## RhNi2Sn (P4/mmm)
DFT-r2SCAN results
net magnetic moment μ: 0.26 μ_B/atom

## monoclinic Li$_{2}$TlRhO$_{4}$ (P2/m, No. 10)
N12 results
remark: doubtful: it includes the strain energy of another functional's geometry
E$_{form}$: -1.10 eV per atom

## delafossite CuAlO2 (R-3m)
DFT-HSE06 results
theoretical E$_{g}$ (direct): 4.007 eV

## monoclinic PdPt$_{5}$Ag$_{2}$ (P2/m, No. 10)
DFT-r2SCAN results
average distance d$_{avg}$ from Pt to the 12 nearest atoms: 2.802 Å
average distance d$_{avg}$ from Pd to the 12 nearest atoms: 2.789 Å

## tetragonal Mg$_{2}$YSi$_{2}$ (P4/mmm, No. 123), +0.8% biaxial strain in the (001) plane
WC results
mean density of states in a window of roughly ±0.2 eV centred on E$_{F}$: 0.353 states/eV per atom
strain-induced change in total energy: 1.088 meV per atom
half-trace of the in-plane stress tensor (compression negative): 1.245 GPa

## tetragonal VMnGa (I4mm, No. 107)
DFT (LDA) results
E$_{form}$: -0.27 eV per atom

## orthorhombic Ba$_{2}$MgCd$_{3}$Ge$_{4}$ (C222, No. 21), +1% biaxial strain in the (001) plane
DFT-PBEsol results
wavenumber of the lowest-lying optical phonon at the Brillouin zone centre (negative if imaginary): 31.04 cm⁻¹

## orthorhombic HfS$_{2}$ (Pbca, No. 61)
DFT-PBEsol results
theoretical energy gap: 1.02 eV
observed: HfS2 (1T, CdI2-type, P-3m1): band gap 1.99 eV (300 K, optical absorption)

## hexagonal Nb$_{4}$InC$_{2}$Te (P-6m2, No. 187)
DFT-PBEsol results
mean atomic volume: 15.6 Å³/atom

## orthorhombic HfO$_{2}$ (Pbcn, No. 60), on the lattice of TiO2
HSE06+BSE results
exciton binding energy (lowest direct state): 0.526 eV
refractive index at 589 nm including excitonic effects: 2.151
observed: unstrained HfO2 (phase not stated): refractive index 1.95 (infrared)

## monoclinic In$_{2}$C$_{3}$N$_{6}$ (C2/m, No. 12), -1.5% uniaxial strain along [100]
DFT-PBEsol results
mean atomic volume: 11.5 Å³/atom

## trigonal NaPbIrH$_{6}$ (P3m1, No. 156)
DFT-r2SCAN results
theoretical E$_{g}$ (direct): 2.748 eV

## triclinic Mg$_{3}$HgZn$_{2}$S$_{2}$Se$_{4}$ (P1, No. 1)
evGW0@PBEsol results
theoretical energy gap: 2.59 eV

## tetragonal SrLa$_{2}$Te$_{2}$F$_{4}$ (I4/mmm, No. 139)
DFT-PBEsol results
Debye characteristic temperature from elastic data: 305.5 K

## orthorhombic ordered CoGa$_{0.25}$Al$_{0.75}$ (Pmmm, No. 47)
DFT-HSE06 results
E$_{form}$: -0.36 eV per atom

## monoclinic MgCuAl$_{4}$ (C2/m, No. 12)
MACE-MPA-0 (machine-learned potential) results
E$_{form}$: 0.01 eV per atom